rock-salt AlAs (Fm-3m)
functional: DFT-PBE
a-axis length: 5.309 angstrom
theoretical density: 4.522 g/cm^3
⟨dNN⟩: 2.655 angstrom
average distance from Al to its 6 nearest neighbors: 2.655 angstrom
experiment: AlAs (F-43m): density = 3.72 g/cm³

trigonal selenium (P3_121, No. 152), neutral point defect Se(i), 27-atom cell, from the pure elements
functional: PET-MAD-S 1.6+D3(BJ) (machine-learned potential)
remark: doubtful: it relaxed to a cell whose proportions differ from the given one's by over 8%
E_form: 0.8 eV

orthorhombic HfTaNbC3 (Imm2, No. 44), (010) slab, 4.5 Å film
functional: DFT-PBE
near-Fermi-level density of states (DOS, window half-width ≈ 0.2 eV): 0.375 states/eV per atom

trigonal HgZn3S3Se (P3m1, No. 156)
functional: DFT-PBE
theoretical highest occupied to lowest unoccupied eigenvalue gap: 0.089 eV

trigonal WSSe (P3m1, No. 156), two-dimensional structure, 2 layers
functional: r2SCAN+D3(BJ)
theoretical minimum direct energy gap: 1.822 eV
experiment: WSSe (alloy, P63/mmc): optical gap = 1.77 eV (1 layer, micro-photoluminescence peak)

tetragonal ordered Hf0.5Zr0.5N (I4_1/amd, No. 141)
functional: PET-OMAD-S (machine-learned potential)
lowest zone-centre optic mode frequency (negative when imaginary): 134.5 1/cm

trigonal Al2GaP2As (P3m1, No. 156), (11-20) slab, 3.9 Å film
functional: DFT (LDA)
ionization energy: 5.9 eV

rhombohedral Cd2HfGeO6 (R3, No. 146)
functional: DFT (LDA)
orientationally averaged effective hole mass (harmonic average): 2.254 mₑ

trigonal ZrTi2N3 (P-3m1, No. 164)
functional: DFT-PBE
a-axis length: 3.092 angstrom
lattice constant c: 7.557 angstrom
theoretical density: 6.078 g/cm^3
⟨dNN⟩: 2.169 angstrom
shortest interatomic distance: 2.151 angstrom

CuPt-ordered In0.5Ga0.5As, (11-20) slab, 8.4 Å film
functional: DFT (LDA)
remark: doubtful: it includes the strain energy of another functional's geometry
surface formation energy: 0.7 J/m2

cubic MgIrAl2 (Fm-3m, No. 225)
functional: r2SCAN+rVV10
remark: doubtful
near-Fermi-level density of states (DOS, window half-width ≈ 0.4 eV): 0.225 states/eV per atom

ZrTi3O8 (Cmmm), (010) surface, 9.8 Å film
functional: DFT-PBE
remark: doubtful: it includes the strain energy of another functional's geometry
surface formation energy: 0.7 J/m2